Computed values

At the PBEsol level, χ-WCo3 shows a mean atomic volume of 11.2 Å³ per atom. In the lab, WCo3 (P63/mmc) shows a volume of 11.69 Å³/atom (diffraction).
According to LDA, the (010) surface of In2GaSb3 (space group Imm2) (13.5 Å film) has an ionization energy of 4.58 eV.
According to r2SCAN, ordered In0.75Al0.25P0.75Sb0.25 (space group Pmm2) has a calculated bandgap of 0.72 eV.
At the LDA level, ordered GaP0.5Sb0.25As0.25 (space group I-4) shows a formation energy of -0.28 eV atom⁻¹.
At the LDA level, InGaS3 (space group R3c) shows a calculated occupied-unoccupied gap of 0.000 eV.
At the PBE level, a sheet of Ga4Te2SeS shows a calculated bandgap of 1.54 eV.
At the PW91 level, Ga2NP (100) (space group Pmn21) (5.2 Å film) shows an ionization energy of 5.61 eV.
At the PBE level, Zr substituting for Sc in ScOs2 (space group P63/mmc) (8.33% Zr) shows a density of states within about 0.4 eV of the Fermi energy of 0.934 states/eV per atom.
At the HSE06@PBE level, the (100) surface of KMgBi (space group P4/nmm) (12.2 Å film) shows a CBM depth below vacuum of 2.93 eV.
According to PBE, LiCuCl2 (11-20) (space group P3m1) (3.9 Å film) has a surface energy γ of 0.10 J/m^2.
At the PBE level, RuNi3N (space group C2/m) shows a cell parameter a of 8.548 Å, a unit cell dimension b of 5.928 Å, a c of 4.281 Å, a ρ of 8.937 g cm⁻³, an avg. NN distance rNN of 1.907 Å and a conventional unit-cell parameter β of 94.07 °.
According to PBEsol, the (001) surface of B20 RhGe (space group P213) (9.7 Å film) has a WF of 4.57 eV.
According to PET-OMAD-S (machine-learned potential), a neutral W vacancy defect (VW) in NbWSSe3 (space group P3m1) (24-atom cell, from the pure elements) (remark: doubtful: it includes the strain energy of another functional's geometry) has a formation energy E_f of 4.98 eV.
According to PBEsol+D3(BJ), ordered In0.4Ga0.4Al0.2As0.8P0.2 (space group Cm) has an effective mass of electrons of 0.04 m0.
According to PBEsol, a neutral Mg-on-Zn antisite in MgZnSe2 (space group R3m) (28-atom cell, from the pure elements) has a formation energy E_f of -1.15 eV.
At the PBE+D3(BJ) level, Se replacing S (SeS) (site 5 of 6) in HfNbSnS6 (space group P3m1) (1 in 24) shows an energy of substitution of 0.37 eV.